Computed values

formula & space group & system & theory & remark & result & experiment \\
\hline
Ta3NbMo2 & P4/mmm, No. 123 & (110) face, 6.8 Å film & SG4 & doubtful & DOS within ~0.2 eV of E_F 1.058 states/eV per atom & - \\
Ni5AsTe2 & I4/mmm, No. 139 & - & optB88-vdW & - & calculated band gap 0.0 eV & - \\
Mg5LaY2 & I4/mmm, No. 139 & (100) face, 5.3 Å film & DFT (PBEsol) & - & electron work function 3.4 eV & - \\
D03 Fe3Si & - & - & optB86b-vdW & - & DOS within ~0.4 eV of E_F 0.949 states/eV per atom; electron spin polarization in an energy window around E_F 21.38 %; largest single-site spin moment (m_max) 2.424 Bohr magnetons & ordered moment = 1.2 μB (for Fe) \\
ZrRu2Sn & P4/mmm, No. 123 & - & hybrid DFT (HSE06) & - & calculated E_LUMO − E_HOMO 0.041 eV & - \\
Be2SnSiAs4 & I-4, No. 82 & - & DFT (PBEsol) & - & E_form -0.2 eV atom⁻¹ & - \\
YGe & I41/amd, No. 141 & (001) face, 21.3 Å film & DFT (r2SCAN) & - & electron work function 2.6 eV & - \\
Ba2AlTaO6 & Fm-3m, No. 225 & - & hybrid DFT (HSE06) & - & calculated largest energy gap near the Fermi level 5.176 eV; calculated E_LUMO − E_HOMO 5.176 eV & - \\
Cs2HgSnTe4 & I-42m, No. 121 & (100) face, 9.0 Å film & SG4 & - & calculated band gap 1.3 eV & - \\
Hf2ZrTiSe8 & C2/m, No. 12 & In_Hf defect, 1 in 8 & HSE06+D3(BJ) & doubtful: it includes the strain energy of another functional's geometry & ΔE_sub 3.9 eV & - \\
HgWO4 & C2/c & F substituting for O (4-fold site), 1 in 16 & DFT (r2SCAN) & - & ΔE_sub 0.3 eV & - \\
TiGeSe6 & P-1 & Y substituting for Ti, 1 in 4 & rVV10 & doubtful & total spin magnetic moment of the cell 0.441 Bohr magnetons; largest single-site spin moment (m_max) 0.059 Bohr magnetons & - \\
TiNbCSn & P-6m2, No. 187 & v_Sn⁰ defect (next to 6 Nb and 6 Sn), 32-atom cell, from the pure elements & DFT (r2SCAN) & doubtful & E_form 1.0 eV & - \\
Bi2Sb2SeTe5 & Imm2, No. 44 & - & DFT (PBEsol) & - & volume 31 Å³/atom & - \\
V12CuGe3 & Pmmm, No. 47 & Va_V⁰ defect (site 1 of 5), 32-atom cell & DFT (r2SCAN) & - & DOS within ~0.4 eV of E_F 1.072 states/eV per atom & - \\
MoCl3Br & Immm, No. 71 & - & PBEsol+DMFT & - & max. long-lived d moment (PM state) 0.646 Bohr magnetons; largest instantaneous d-shell magnetic moment 1.788 Bohr magnetons; effective mass enhancement 1.468 & - \\
CoNiCuAl & F-43m, No. 216 & Sn_Al defect, 1 in 8 & TM & doubtful: it includes the strain energy of another functional's geometry & ΔE_sub 0.7 eV & - \\
Sc3Pd2Ni & P-3m1, No. 164 & - & hybrid DFT (HSE06) & doubtful: it includes the strain energy of another functional's geometry & E_form -0.9 eV atom⁻¹ & - \\
Ca3SnF2 & Cmcm, No. 63 & Ag_Ca defect (4-fold site), 1 in 12 & hybrid DFT (HSE06) & doubtful: it includes the strain energy of another functional's geometry & ΔE_sub 2.8 eV & - \\
W2N3 & P63/mmc, No. 194 & - & r2SCAN+rVV10 & - & DOS within ~0.4 eV of E_F 0.351 states/eV per atom & - \\
GaAlS3 & R32, No. 155 & Sb_S defect (site 1 of 2), 1 in 24 & HSE06+SOC & - & calculated largest energy gap near the Fermi level 0.870 eV; calculated E_LUMO − E_HOMO 0.870 eV; total spin magnetic moment of the cell 0.961 Bohr magnetons; largest single-site spin moment (m_max) 0.368 Bohr magnetons; highest atom-resolved orbital moment m_L in absolute value 0.006 Bohr magnetons & - \\
Zr2TiVN4 & R3m, No. 160 & Fe_V defect, 1 in 4 & DFT (PBEsol) & - & electron spin polarization in an energy window around E_F 3.17 %; total spin magnetic moment of the cell 4.355 Bohr magnetons; largest single-site spin moment (m_max) 2.957 Bohr magnetons & - \\
LiLa2FeO6 & R-3, No. 148 & Ti_La defect, 1 in 8 & r2SCAN+rVV10 & not the ground state & ΔE_sub 2.7 eV & - \\
Zr2Ni2Sn & P42/mnm, No. 136 & (100) face, 14.0 Å film & DFT (PBEsol) & - & electron work function 3.7 eV & - \\